gamma-PbGe4O9: theory against experiment

Volume. Calculations give 12.75 Å³/atom with PET-MAD-S 1.6 (machine-learned potential), 12.75 Å³/atom with DFT (PBEsol), 12.73 Å³/atom with SG4, 12.62 Å³/atom with HSE12s, 12.75 Å³/atom with DFT (r2SCAN), 13.25 Å³/atom with MACE-MPA-0 (machine-learned potential), 12.8 Å³/atom with hybrid DFT (HSE06), 12.87 Å³/atom with WC and 12.61 Å³/atom with r²SCAN+rVV10. Experiment gives 12.59 Å³/atom (diffraction).